Crystal, Symmetry, Case, experimental value, Functional, Remark, Result
NaHF2, I4/mcm, -, -, GW (G0W0 from PBE), -, theoretical smallest direct gap 11.40 eV
Mo3Ge (molybdenum germanide), Pm-3n, fixed V3Ge cell, -, PBEsol, -, mean distance to the nearest neighbour 2.421 Å; mean distance from the Mo site to its 14 nearest neighbours 2.733 Å
Ba2NH, R-3m, -, -, RPBE, -, theoretical smallest direct gap 1.606 eV
SnSi7 (tin silicide), P3m1, -, -, r2SCAN, -, theoretical band gap 0.0 eV
Mg2HgSSe2, I-4m2, -, -, PBEsol, -, electron effective mass 0.13 m_e
B1 YS, -, uniaxial strain ε = +1% along [110], -, PBEsol, -, "density of states within about 0.2 eV of the Fermi level 0.441 states/eV per atom; mean Fermi velocity 8.924 10⁵ m/s; Drude plasma energy (mean over directions) 6.940 eV; resistivity times mean free path, ρλ (mean over directions) 9.764 10⁻¹⁶ Ω m²; energy relative to the unstrained cell 0.367 meV/atom; uniaxial stress, positive in tension 0.701 GPa"
B1 ScAs, -, at a pressure of 15 GPa, -, PET-OMAD-S (machine-learned potential), -, shear modulus (Hill average) 65.31 GPa; Young's modulus (Hill average) 171.0 GPa; elastic constant C11 359.9 GPa; elastic constant C12 43.68 GPa; elastic constant C44 32.62 GPa; Poisson's ratio (Hill average) 0.309
SnO2 (tin oxide), Cc, -, "SnO2 (rutile, P42/mnm): formation enthalpy -138.8 kcal/mol", PBE, doubtful: it includes the strain energy of another functional's geometry, formation energy -1.3 eV/atom
ScGaN2 (scandium gallium nitride), P3m1, ε_biax = +3% in the (0001) plane, -, PBEsol, -, "elastic constant C33 112.2 GPa; elastic constant C44 73.89 GPa; energy relative to the unstrained cell 14.17 meV/atom; mean in-plane stress, positive in tension 5.473 GPa; Poisson's ratio (Hill average) 0.326; longitudinal speed of sound in a polycrystal 6.488 km/s"
MgZn2Se3 (magnesium zinc selenide), I-4m2, -, -, PET-OMat-S (machine-learned potential), -, bulk modulus 52 GPa
Cr3Si-type V3Pt, -, -, -, PBE, -, density of states within about 0.2 eV of the Fermi level 1.346 states/eV per atom
BeMoO4 (beryllium molybdenum oxide), F-43m, -, -, PBEsol, -, lowest optical phonon at the zone centre (negative if imaginary) 27.36 cm⁻¹; mean electronic relative permittivity 2.598; long-wavelength refractive index (mean over directions) 1.612; birefringence (extraordinary less ordinary index) 0.000
intermetallic AgAl, P2/m, -, AgAl (R-3m): volume 17.18 Å³/atom (diffraction), LDA, -, volume 16 Å³/atom
TaN (tantalum nitride), P6_3mc, -, TaN (hexagonal): formation enthalpy -251 kJ/mol (298 K), PBE, -, formation energy -0.7 eV/atom
Sc2InAlN4 (scandium indium aluminum nitride), Cmmm, -, -, r2SCAN, doubtful, electron effective mass 0.34 m_e
Ti2CGa MAX phase, P6_3/mmc, -, -, PBE, -, volume 14 Å³/atom